Computed values

[hybrid DFT (HSE06)] LiO (C2/m), Mg substituting for Li, 4.17% Mg: theoretical maximum gap around the Fermi energy = 3.182 eV, theoretical energy separation between the highest filled and lowest empty states = 3.182 eV, M_tot per cell = 1 μ_B, largest atomic spin magnetic moment = 0.496 μ_B; vs measured: undoped LiO (P63/mmc): optical gap 3.0 eV (powder, 295 K, UV/Vis diffuse reflectance)
[revTPSS] MgGeN2 (magnesium germanium nitride) (I-42d, No. 122), As replacing N (As_N), on 1 of 20 sublattice sites: theoretical maximum gap around the Fermi energy = 1.808 eV, theoretical energy separation between the highest filled and lowest empty states = 1.808 eV; vs measured: MgGeN2 (Pna21): band gap 4.28 eV (film, optical transmittance)
[hybrid DFT (HSE06)] Mg2STe (R3m, No. 160), neutral Mg vacancy (V_Mg) (next to 1 S and 3 Te), 64-atom simulation cell: theoretical maximum gap around the Fermi energy = 1.478 eV, theoretical energy separation between the highest filled and lowest empty states = 0.737 eV, M_tot per cell = 2 μ_B, largest atomic spin magnetic moment = 0.395 μ_B
[DFT (r2SCAN)] NiCl2 (P63mc): theoretical maximum gap around the Fermi energy = 2.227 eV, theoretical energy separation between the highest filled and lowest empty states = 2.227 eV; vs measured: NiCl2 (phase not stated): band gap 4.7 eV (charge-transfer gap)
[M06-SX] HfAsO4F (C2/m, No. 12), Se replacing O (Se_O) (site 1 of 3), on 1 of 16 sublattice sites: theoretical maximum gap around the Fermi energy = 4.916 eV, theoretical energy separation between the highest filled and lowest empty states = 4.916 eV
[r2SCAN50] chalcopyrite CdSnP2 (I-42d), Hg substituting for Cd, 1 in 8: theoretical maximum gap around the Fermi energy = 3.378 eV, theoretical energy separation between the highest filled and lowest empty states = 3.378 eV; vs measured: undoped CdSnP2 (chalcopyrite, I-42d): band gap 1.16 eV
[RS-DDH] beta-aluminum titanate, Se replacing O (Se_O) (next to 2 Al and 1 Ti), on 1 of 30 sublattice sites: theoretical maximum gap around the Fermi energy = 4.258 eV, theoretical energy separation between the highest filled and lowest empty states = 4.258 eV
[hybrid DFT (HSE06)] Sc3InAl2N6 (C2/m, No. 12): theoretical maximum gap around the Fermi energy = 2.444 eV, theoretical energy separation between the highest filled and lowest empty states = 2.444 eV
[HSE06+D3(BJ)] CaSb2O4 (C2/m, No. 12), neutral H interstitial defect (H_i), 28-atom simulation cell (remark: doubtful: a hybrid seldom loses a moment, so this one has probably kept a false state from its start): theoretical maximum gap around the Fermi energy = 2.744 eV, theoretical energy separation between the highest filled and lowest empty states = 0.000 eV, M_tot per cell = 0.000 μ_B, largest atomic spin magnetic moment = 0.000 μ_B
[DFT (r2SCAN)] Cd4ZnS4Te (I-4m2, No. 119), Br replacing S (Br_S) (next to 4 Cd), on 1 of 12 sublattice sites: theoretical maximum gap around the Fermi energy = 0.763 eV, theoretical energy separation between the highest filled and lowest empty states = 0.000 eV
[hybrid DFT (HSE06)] PbCo2F6 (P-31m, No. 162): theoretical maximum gap around the Fermi energy = 4.894 eV, theoretical energy separation between the highest filled and lowest empty states = 4.894 eV, largest atomic spin magnetic moment = 2.778 μ_B
[r2SCAN+rVV10] HfTi2O6 (Cm), neutral Ti vacancy (site 2 of 2), 36-atom cell: theoretical maximum gap around the Fermi energy = 2.010 eV, theoretical energy separation between the highest filled and lowest empty states = 0.578 eV
[DFT-PBEsol] SrPbTeO6 (P312, No. 149), neutral Te self-interstitial (Te_i), 27-atom simulation cell: theoretical maximum gap around the Fermi energy = 1.124 eV, theoretical energy separation between the highest filled and lowest empty states = 1.124 eV
[DFT-PBEsol] H6AlO4I (C2/c), Sn substituting for Al, 1 in 4: theoretical maximum gap around the Fermi energy = 2.171 eV, theoretical energy separation between the highest filled and lowest empty states = 0.147 eV
[hybrid DFT (HSE06)] SrPb3Ti4O12 (Amm2, No. 38), Al replacing Pb (Al_Pb) (site 1 of 3), on 1 of 6 sublattice sites: theoretical maximum gap around the Fermi energy = 2.720 eV, theoretical energy separation between the highest filled and lowest empty states = 0.191 eV, M_tot per cell = 1 μ_B, largest atomic spin magnetic moment = 0.254 μ_B
[hybrid DFT (HSE06)] CdZn2STe2 (C222, No. 21), neutral Cd-on-Zn antisite (Cd_Zn), 24-atom simulation cell: theoretical maximum gap around the Fermi energy = 0.678 eV, theoretical energy separation between the highest filled and lowest empty states = 0.678 eV
[hybrid DFT (HSE06)] mullite-type Bi2Al4O9, Ti replacing Bi (Ti_Bi), on 1 of 4 sublattice sites: theoretical maximum gap around the Fermi energy = 2.553 eV, theoretical energy separation between the highest filled and lowest empty states = 2.553 eV, M_tot per cell = 1 μ_B, largest atomic spin magnetic moment = 0.681 μ_B
[RS-DDH] Sr2CoGe2O7 (P-421m), neutral Co-on-Sr antisite, 48-atom cell: theoretical maximum gap around the Fermi energy = 3.984 eV, theoretical energy separation between the highest filled and lowest empty states = 3.984 eV, M_tot per cell = 15 μ_B, largest atomic spin magnetic moment = 2.647 μ_B
[hybrid DFT (HSE06)] Cd2Zn3S3Se2 (R3m): theoretical maximum gap around the Fermi energy = 1.748 eV, theoretical energy separation between the highest filled and lowest empty states = 1.748 eV
[hybrid DFT (HSE06)] B3PAsSb (Cm, No. 8): theoretical maximum gap around the Fermi energy = 1.271 eV, theoretical energy separation between the highest filled and lowest empty states = 1.271 eV
[rVV10] BSeS (P-1, No. 2), neutral Se vacancy (V_Se), 36-atom simulation cell: theoretical maximum gap around the Fermi energy = 1.530 eV, theoretical energy separation between the highest filled and lowest empty states = 1.530 eV
[RS-DDH] SiS2 (P21/c), Te substituting for S (site 2 of 2), 1 in 24: theoretical maximum gap around the Fermi energy = 3.967 eV, theoretical energy separation between the highest filled and lowest empty states = 3.967 eV
[DFT-PBEsol] CaPtF6 (calcium hexafluoroplatinate) (R-3, No. 148): theoretical maximum gap around the Fermi energy = 2.665 eV, theoretical energy separation between the highest filled and lowest empty states = 2.665 eV
[HSE12] Sr3CuPtO6 (C2/c, No. 15), Nb replacing Pt (Nb_Pt), on 1 of 4 sublattice sites (remark: not the ground state; doubtful): theoretical maximum gap around the Fermi energy = 2.251 eV